{"compound": "trigonal SbGe2BiSe5", "space_group": "P3m1", "method": "DFT (LDA)", "remark": "doubtful: it includes the strain energy of another functional's geometry", "formation energy [eV/atom]": -0.22}
{"compound": "orthorhombic Ti3MoCo2", "space_group": "Fmm2", "method": "DFT-PBE", "formation energy [eV/atom]": -0.23}
{"compound": "tetragonal NdCo4B4", "space_group": "P4_2/n", "method": "DFT-PBE", "formation energy [eV/atom]": -0.47}
{"compound": "monoclinic HfTi2N3", "space_group": "P2_1/m", "method": "SevenNet-l3i5 (machine-learned potential)", "formation energy [eV/atom]": -1.76}
{"compound": "rhombohedral ordered In0.4Ga0.6N", "space_group": "R3m", "method": "PW91", "formation energy [eV/atom]": -0.33}
{"compound": "orthorhombic SrCaHf2O6", "space_group": "Amm2", "method": "DFT-PBE", "formation energy [eV/atom]": -3.35}
{"compound": "RhAgCu", "space_group": "P3m1", "method": "PW91", "remark": "doubtful: it includes the strain energy of another functional's geometry", "formation energy [eV/atom]": 0.15}
{"compound": "monoclinic ordered Zr0.5Ti0.5O2", "space_group": "P2_1/c", "method": "DFT (LDA)", "remark": "doubtful: it includes the strain energy of another functional's geometry", "formation energy [eV/atom]": -3.59, "observed": "ZrTiO4 (alloy, Pbcn): formation enthalpy -2024 kJ/mol, or -3.496 eV/atom (298.15 K, oxide-melt solution calorimetry)"}
{"compound": "cubic Ti2Ge", "space_group": "Fd-3m", "method": "PET-OMAD-S (machine-learned potential)", "formation energy [eV/atom]": -0.05}
{"compound": "orthorhombic Nb2CN", "space_group": "Cmmm", "system": "Cmmm ordering", "method": "DFT-PBEsol", "formation energy [eV/atom]": -0.95}
{"compound": "perovskite KTaO3", "method": "DFT (LDA)", "formation energy [eV/atom]": -3.17, "observed": "formation enthalpy -1408 kJ/mol (perovskite, powder, calorimetry)"}
{"compound": "NbSiC2", "space_group": "P63mc", "method": "DFT-PBEsol", "formation energy [eV/atom]": 0.13}